DFT results

Task: estimate the PBE result for the magnesium zinc oxide MgZn5O6 (No. 156) (cell parameters taken from CdZn5O6).
Answer: computed smallest direct gap 0.846 eV

Task: estimate the B3LYP result for 2H-tungsten diselenide (-1.2% axial strain in the [0001] direction).
Answer: computed smallest direct gap 2.555 eV
In the lab, unstrained WSe2 (2H, P63/mmc) shows a smallest direct gap of 1.78 eV (single crystal, 117 K, A exciton series limit, n = 2 to 5, thickness above 200 nm, exciton absorption series).

Task: estimate the HSE06 result for TiGe3O8 (No. 12).
Answer: computed smallest direct gap 3.747 eV

Task: estimate the HSE06@PBE result for K2HfF6 (C2/c) (+2% biaxial strain in the (001) plane).
Answer: computed smallest direct gap 9.450 eV

Q: What does B3LYP give for B2NP (No. 160) (+2% equibiaxial strain in (0001), other strain components zero)?
A: The computed smallest direct gap is 2.818 eV.

Task: estimate the HSE06@PBE result for Sn3ZnO4 (Pmm2) (-0.75% biaxial strain in the (001) plane).
Answer: computed smallest direct gap 2.253 eV

Q: What does r2SCAN give for the tantalum niobium oxide TaNbO5 (No. 10)?
A: The computed smallest direct gap is 3.045 eV.

Q: What does PBEsol give for ordered Hf0.5Zr0.5O2 (No. 14)?
A: The computed smallest direct gap is 3.636 eV.

Task: estimate the PBE+D3(BJ) result for As2Te2S (No. 160).
Answer: computed smallest direct gap 0.312 eV

Task: estimate the HSE06@PBE result for CuPt-ordered In0.5Ga0.5P (No. 160) (at 4.5 gigapascals).
Answer: computed smallest direct gap 1.777 eV
As measured, In0.5Ga0.5P (CuPt-ordered, R3m) at ambient pressure has a band gap of 1.85 eV (298 K, ordered alloy, smallest gap observed).

Task: estimate the HSE06 result for GaAl3N4 (P-43m) (at 8 GPa).
Answer: computed smallest direct gap 4.688 eV
In experiments on Al0.75Ga0.25N (alloy, wurtzite, P63mc), the band gap is 5.25 eV (film, 300 K, deep-UV photoluminescence).

Q: What does PBE0 give for Sc3BN4 (Pm)?
A: The computed smallest direct gap is 2.735 eV.